First-principles data

| Compound | Symmetry | Case | Method | Bulk modulus B [GPa] | expt. |
|---|---|---|---|---|---|
| Na4SnSe4 | P-42_1c | - | r²SCAN+rVV10 | 25 | - |
| Mo2CrB6 | P6/mmm | - | r2SCAN | 281 | - |
| K3Nb3Si2O13 | P31c | - | r²SCAN+rVV10 | 109 | - |
| La2NiCuZn4 | Amm2 | - | PBE | 69 | - |
| Ni5Fe4S8 | F-43m | - | r2SCAN | 77 | - |
| LaMgAl | Pnma | spin-restricted | r2SCAN | 48 | - |
| SrOs2Sb2 | I4/mmm | no spin | r2SCAN | 94 | - |
| β-chromium(III) oxyhydroxide | Pnnm | - | r2SCAN | 225 | CrO2H (Pmn21): bulk modulus = 191 GPa (300 K, synchrotron X-ray diffraction to 6.2 GPa) |
| NaAg3S2 | C2/m | - | r²SCAN+rVV10 | 35 | - |
| TiCoB | Pnma | - | PBE | 230 | - |
| Na5AgSb2 | R-3m | - | r²SCAN+rVV10 | 24 | - |
| RbLiO | Pnma | - | r²SCAN+rVV10 | 37 | - |
| M'-yttrium tantalate | P2/c | - | r2SCAN | 157 | - |
| Mo4B2C3 | P63/mmc | - | r2SCAN | 341 | - |
| EuNb2Si2C | P4/mmm | - | r2SCAN | 142 | - |
| NaB3O5 (sodium triborate) | Pccn | spin-restricted | r²SCAN+rVV10 | 84 | - |
| TmAu2 | I4/mmm | - | PBE | 106 | - |
| RbTlTe | P2_13 | - | r²SCAN+rVV10 | 15 | - |
| Li3Ti2B6 | P-6m2 | - | r2SCAN | 75 | - |
| beta-niobium monohydride | - | - | r2SCAN | 189 | - |
| CsCuBr3 | Pm-3m | - | r2SCAN | 35 | - |
| RbGaSi3As4 | Cm | - | r2SCAN | 35 | - |
| Ta2Re2Ga | R-3m | - | r2SCAN | 246 | - |
| WReB | P-62m | spin-restricted | PBE | 347 | - |
| AlCrF6 | Fm-3m | - | PBE | 116 | - |
| HfCuSi | Pnma | - | r2SCAN | 165 | - |
| B20 nickel monosilicide | - | - | r2SCAN | 203 | bulk modulus = 161 GPa (powder, diamond anvil cell XRD at room temperature) |
| VMo2N3 | P3m1 | - | r2SCAN | 363 | - |
| GdB6 (gadolinium hexaboride) | Pm-3m | - | r2SCAN | 179 | bulk modulus = 190 GPa (single crystal, 298 K, X-ray compression) |
| L12 ScIr3 | Pm-3m | - | PBE | 246 | - |
| Na2PtO2 | Immm | - | r2SCAN | 79 | - |
| BaTaO2(OH)3 | P1 | - | r²SCAN+rVV10 | 75 | - |